Simulation summary

Task: estimate the HSE result for zinc-blende CdSe (space group F-43m) (+1.5% uniaxial strain along [110]).
Answer: min. optical phonon freq. at Γ (imag. as negative) 159.4 cm^-1

Q: What does HSE give for MgCdSe2 (space group R3m) (ε_[0001] = -1.2%, uniaxial)?
A: The mean transverse strain ε_trans is 0.338 %.

Q: What does PET-MAD-S 1.6 (machine-learned potential) give for InCdGaF6 (space group P312)?
A: The elastic stiffness constant C44 is 8.79 GPa, the ν_VRH is 0.386, the polycrystalline longitudinal sound velocity is 3.299 km s⁻¹, the S-wave velocity of the polycrystalline material is 1.423 km s⁻¹ and the Debye temperature from elastic constants is 185.5 K.

Q: What does Stillinger-Weber (force field) give for wurtzite CdTe (space group P6_3mc) (biaxially strained by +2% in the (11-20) plane)?
A: The elastic strain energy is 4.609 meV/atom and the average in-plane normal stress (+ tensile, − compressive) is 1.056 GPa.

Task: estimate the r²SCAN result for Ti3TaGa2N2 (space group P3m1).
Answer: cell parameter a 3.001 angstrom, unit-cell parameter c 13.44 angstrom, theoretical density 7.797 g/cm3 and nearest-neighbor distance averaged over all atoms 2.260 angstrom

Task: estimate the PET-OMat-S (machine-learned potential) result for HfNiTi2Si4 (space group Pm) (remark: without LO-TO splitting).
Answer: highest optical phonon frequency at Γ 455 cm^-1

Q: What does r2SCAN+SOC give for α-TiAu (ε_[001] = +1.6%, uniaxial)?
A: The volume is 17 A^3/atom.
In experiments on unstrained TiAu (Pm-3m), the volume is 17.23 Å³/atom (diffraction).

Task: estimate the r²SCAN result for CsGaSe2 (space group C2).
Answer: calculated energy gap 3.0 eV

Task: estimate the AM05 result for CaZn2In (space group P4/mmm) (on the lattice of CaAu2In).
Answer: DOS near E_F (about ±0.2 eV) 0.524 states/eV per atom and average band velocity magnitude at E_F 7.764 10⁵ m/s

Task: estimate the r2SCAN+SOC result for SnGeSeTe (space group R3m) (under an applied pressure of 1 GPa).
Answer: calculated lowest direct band-gap energy E_dir 0.445 eV

Q: What does LDA give for MgTlBiCl6 (space group P312) (remark: doubtful: it relaxed to a cell whose proportions differ from the given one's by over 8%)?
A: The formation energy per atom is -1.5 eV/atom.

Q: What does EAM (force field) give for Ta2PtAl3 (space group R-3m) (remark: doubtful: it relaxed to a cell whose proportions differ from the given one's by over 8%; without LO-TO splitting)?
A: The highest optical phonon frequency at Γ is 432 cm^-1.

Task: estimate the GGA-PBEsol result for AlGa3S4 (space group C2).
Answer: volume 21 A^3/atom

Task: estimate the MACE-MPA-0+D3(BJ) (machine-learned potential) result for AsTaO4 (space group I4_1/a).
Answer: min. optical phonon freq. at Γ (imag. as negative) 62.74 cm^-1

Task: estimate the GGA-PBEsol result for Y2ZrP3 (space group I4/mmm) (biaxially strained by +1% in the (001) plane).
Answer: DOS near E_F (about ±0.2 eV) 0.263 states/eV per atom, elastic strain energy 3.506 meV/atom and average in-plane normal stress (+ tensile, − compressive) 2.722 GPa

Task: estimate the HSE result for SrCdBiF (space group P4/nmm) (-1% uniaxial strain along [110]).
Answer: calculated energy gap 0.9 eV

Task: estimate the r²SCAN result for CaZn3SeTe3 (space group R3m) (biaxially strained by -0.8% in the (0001) plane).
Answer: min. optical phonon freq. at Γ (imag. as negative) 20.08 cm^-1, mean electronic dielectric constant ε_∞ 6.534 and n_∞ (orientational average) 2.556

Task: estimate the HSE result for In4GaP4As (space group I-4m2).
Answer: volume 25 A^3/atom

Q: What does r2SCAN+rVV10 give for W2Se3Te (space group Imm2)?
A: The volume is 22 A^3/atom.

Q: What does GGA-PBEsol give for Al5As4Sb (space group R3m)?
A: The average electron effective mass is 0.32 m_0.

Q: What does r²SCAN give for Y2AgAuS4 (space group Pm) (remark: doubtful)?
A: The average electron effective mass is 0.36 m_0.

Q: What does GGA-PBEsol give for Zn2N (space group Pnnm) (remark: without LO-TO splitting)?
A: The highest optical phonon frequency at Γ is 395 cm^-1.

Q: What does GGA-PBEsol give for LiAg2Cu2 (space group Cmcm) (remark: doubtful: the cell and its end members may not have kept one structure)?
A: The alloy formation enthalpy from the I4/mmm parent compounds Ag3Cu2 and Li3Cu2 is -90.59 meV/atom.

Task: estimate the LDA result for ZnSnF6 (space group R-3).
Answer: calculated energy gap 3.7 eV